- Ca2CuO3 in Immm: r2SCAN+D4 atomic volume 12.3 Å³/atom [expt.: volume 12.56 Å³/atom (diffraction)]
- orthorhombic CsGdZnTe₃ (cesium gadolinium zinc telluride) in Cmcm, No. 63: LAK atomic volume 38.8 Å³/atom [expt.: volume 35.98 Å³/atom (153 K, diffraction)]
- hexagonal Cs₃As (cesium arsenide) in P6₃cm, No. 185: r²SCAN atomic volume 47.8 Å³/atom [expt.: volume 46.77 Å³/atom (293 K, diffraction)]
- monoclinic NbSe₃ (niobium selenide) in P2₁/m, No. 11: BEEF-vdW atomic volume 23.4 Å³/atom [expt.: volume 21.30 Å³/atom (diffraction)]
- GdNi in Cmcm: HSE atomic volume 20.6 Å³/atom [expt.: volume 20.62 Å³/atom (diffraction)]
- antifluorite Na2Se in Fm-3m: SCAN atomic volume 25.5 Å³/atom [expt.: volume 26.31 Å³/atom (diffraction)]
- orthorhombic Fe₄O₅ (iron oxide) in Cmcm, No. 63: PBE0 atomic volume 9.9 Å³/atom [expt.: volume 9.94 Å³/atom (diffraction)]
- zinc-blende CuF: rev-vdW-DF2 atomic volume 14.1 Å³/atom
- orthorhombic Ba₂YInTe₅ (barium yttrium indium telluride) in Cmc2₁, No. 36: rVV10 atomic volume 37.4 Å³/atom [expt.: volume 35.49 Å³/atom (153 K, diffraction)]
- CaZnOS in P63mc: HSEsol atomic volume 16.9 Å³/atom
- chalcopyrite CuFeS₂: vdW-DF-cx atomic volume 17.3 Å³/atom [expt.: volume 18.22 Å³/atom (diffraction)]
- tetragonal Be₄B (beryllium boride) in P4/nmm, No. 129: vdW-DF2 atomic volume 7.8 Å³/atom [expt.: volume 8.00 Å³/atom (diffraction)]
- rock-salt RbBr in Fm3̄m, No. 225: r2SCAN+rVV10, at 300 K with vibrations atomic volume 41.3 Å³/atom [expt.: volume 40.65 Å³/atom (diffraction)]
- rhombohedral Sn₄As₃ (tin arsenide) in R3̄m, No. 166: AM05 atomic volume 24.6 Å³/atom [expt.: volume 24.76 Å³/atom (diffraction)]
- cubic Au-Hf-Al compound Au₂HfAl in Fm3̄m, No. 225: MACE-MPA-0 (a learned potential that was trained on PBE), at its own relaxed structure and not DFT's atomic volume 18.0 Å³/atom
- antifluorite Li₂Te in Fm3̄m, No. 225: r2SCAN+D3 atomic volume 22.3 Å³/atom [expt.: volume 22.93 Å³/atom (diffraction)]
- LiGaO2 in Pna21: HSEsol atomic volume 10.5 Å³/atom [expt.: volume 10.75 Å³/atom (diffraction)]
- cubic Ba₂CoWO₆ (barium cobalt tungsten oxide) in Fm3̄m, No. 225: revPBE+D3 atomic volume 13.3 Å³/atom [expt.: volume 13.33 Å³/atom (diffraction)]
- K3Cr2P3S12 in P21/c: vdW-DF-cx (remark: it relaxed far from the starting structure) atomic volume 25.6 Å³/atom [expt.: volume 25.68 Å³/atom (diffraction)]
- K2B4O7 in P-1: BLYP atomic volume 12.8 Å³/atom [expt.: volume 11.92 Å³/atom (diffraction)]
- K2Hg3Sn2S8 in Aea2: r2SCAN0 atomic volume 28.1 Å³/atom [expt.: volume 27.20 Å³/atom (293 K, diffraction)]
- α-Co in P6₃/mmc, No. 194: revTPSS atomic volume 10.4 Å³/atom [expt.: volume 11.08 Å³/atom (diffraction)]
- HfB2O5 in P21/c: MS2 atomic volume 8.4 Å³/atom
- trigonal Ba₃Bi₂TeO₉ in P3̄c1, No. 165: rVV10 atomic volume 17.0 Å³/atom [expt.: volume 16.41 Å³/atom (diffraction)]